First-principles data

GGA-PBEsol run on PtCdAg2 in P-6m2, hexagonal finished: formation energy = -0.02 eV/atom
MACE-MPA-0 (machine-learned potential) run on LuHfNO2 in I2_12_12_1, orthorhombic (remark: without LO-TO splitting) finished: highest zone-center phonon = 816 cm-1
r2SCAN+D3(BJ) run on Cd3Zn3S2Te4 in Cm, monoclinic finished: volume = 28.0 Å³/atom
r²SCAN run on CdAl2SeTe3 in P1, triclinic finished: shear modulus (Hill average) = 18.13 GPa, Young's modulus (Hill average) = 45.75 GPa, Poisson's ratio (Hill average) = 0.262, longitudinal speed of sound in a polycrystal = 3.437 km/s, transverse speed of sound in a polycrystal = 1.952 km/s
GGA-PBEsol run on Sr2AlNbO6 in Fm-3m finished: volume = 11.7 Å³/atom
GGA-PBEsol run on TlMnF6 in R-3 finished: bulk modulus = 4 GPa
r²SCAN run on Pt2B in Pnnm, orthorhombic finished: volume = 13.1 Å³/atom
PET-MAD-S 1.6 (machine-learned potential) run on silver indium telluride in R3m, rhombohedral finished: volume = 34.1 Å³/atom [measured: AgInTe2 (I-42d): volume = 33.02 Å³/atom (diffraction)]
GGA-PBEsol run on Y2Si2Se7 in C2/m finished: hole mass (harmonic mean over directions) = 0.414 m_e, shear modulus (Hill average) = 16.98 GPa, Young's modulus (Hill average) = 44.63 GPa, Poisson's ratio (Hill average) = 0.314, longitudinal speed of sound in a polycrystal = 3.798 km/s
PBEsol+DMFT run on Hf2TiAlC4 in Pmmm, orthorhombic finished: largest lasting moment of a d shell in the paramagnet = 0.044 μB, largest instantaneous moment of a d shell = 1.467 μB, mass enhancement of the quasiparticles = 1.006
PBEsol+DMFT run on zinc titanium nitride in I-42d, tetragonal, at the lattice parameters of ZnHfN2 finished: largest lasting moment of a d shell in the paramagnet = 0.000 μB, largest instantaneous moment of a d shell = 1.351 μB
HSE12s run on SrAu2 in Fd-3m, cubic finished: density of states within about 0.2 eV of the Fermi level = 0.584 states/eV per atom
r²SCAN run on ordered Al1.5In0.5S3 in Cm, monoclinic finished: shortest distance from Al to its first shell of neighbours = 2.206 Å, longest distance from Al to its first shell of neighbours = 2.320 Å
SG4 run on La3Zn2Si in P4/mmm, tetragonal finished: volume = 24.8 Å³/atom
r²SCAN run on In3AuAs4 in I-42m, tetragonal finished: density of states within about 0.2 eV of the Fermi level = 0.508 states/eV per atom
GGA-PBEsol run on YIn2GaN4 in P-42m, tetragonal (remark: without LO-TO splitting) finished: highest zone-center phonon = 616 cm-1
PET-OMat-S (machine-learned potential) run on ordered Li0.5Na0.5GaS2 in I-4, tetragonal finished: shear modulus (Hill average) = 16.35 GPa, Young's modulus (Hill average) = 43.13 GPa, elastic constant C11 = 64.77 GPa, elastic constant C12 = 26.98 GPa, elastic constant C13 = 34.16 GPa, elastic constant C33 = 42.38 GPa
DFT-LDA run on In4As3Sb in R3m, -1.5% biaxial strain in the (0001) plane finished: volume = 28.5 Å³/atom
DFT-LDA run on BaLa3Pd in Pm-3m, cubic finished: bulk modulus = 37 GPa
DD-r2SCANH run on KAgMgSeS in P-1 finished: calculated band gap = 3.86 eV
r2SCANh+SOC run on Cd2Zn5S5Te2 in R3m finished: volume = 23.7 Å³/atom
PET-MAD-S 1.6 (machine-learned potential) run on cadmium tin nitride in I-42d, tetragonal finished: formation energy = 0.09 eV/atom
PET-OMAD-S (machine-learned potential) run on In2Al2PBi3 in R3m, rhombohedral finished: elastic constant C44 = 15.51 GPa, Poisson's ratio (Hill average) = 0.340, longitudinal speed of sound in a polycrystal = 3.155 km/s, transverse speed of sound in a polycrystal = 1.555 km/s, elastic Debye temperature = 164.8 K
HSE run on scandium niobate in I4_1/a, tetragonal, at the lattice parameters of LuNbO4 finished: calculated band gap = 4.98 eV [measured: unstrained ScNbO4 (monoclinic wolframite-type, P2/c): band gap = 4.8 eV (powder, UV-vis diffuse reflectance)]
vdW-DF-C09 run on sodium lanthanum titanate in R3, rhombohedral finished: hole mass (harmonic mean over directions) = 2.541 m_e
GGA-PBEsol run on ordered In0.5Ga0.5P in Cmmm, orthorhombic, P = 6 GPa (remark: doubtful) finished: static dielectric constant = 11.7
N12 run on CaZrSiGeO7 in P1 (remark: doubtful: it includes the strain energy of another functional's geometry) finished: energy of mixing from CaZrSi2O7 and CaZrGe2O7 in the C2 structure = 1.617 meV/atom
r²SCAN run on MgAl2SiO6 in R-3 finished: electron effective mass = 0.40 m_e
HSE run on ordered Sn0.5Ge0.5 in P6_3mc, hexagonal finished: calculated band gap = 0.00 eV
GGA-PBEsol run on m-lanthanum niobate, (001) biaxial strain, ε = -1.2% finished: lowest optical phonon at the zone centre (negative if imaginary) = 114.2 cm⁻¹, mean electronic relative permittivity = 4.995, long-wavelength refractive index (mean over directions) = 2.235 [measured: unstrained LaNbO4 (C2/c): refractive index = 2.2 (at 589 nm, greatest principal value)]
PET-OMat-S+D3(BJ) (machine-learned potential) run on zinc blende gallium(III) arsenide in F-43m, cubic, under uniaxial strain of +1.2% in the [111] direction finished: energy relative to the unstrained cell = 1.275 meV/atom, uniaxial stress, positive in tension = 1.465 GPa
DFT-LDA run on Ti4C5 in I4/m, tetragonal finished: formation energy = -0.04 eV/atom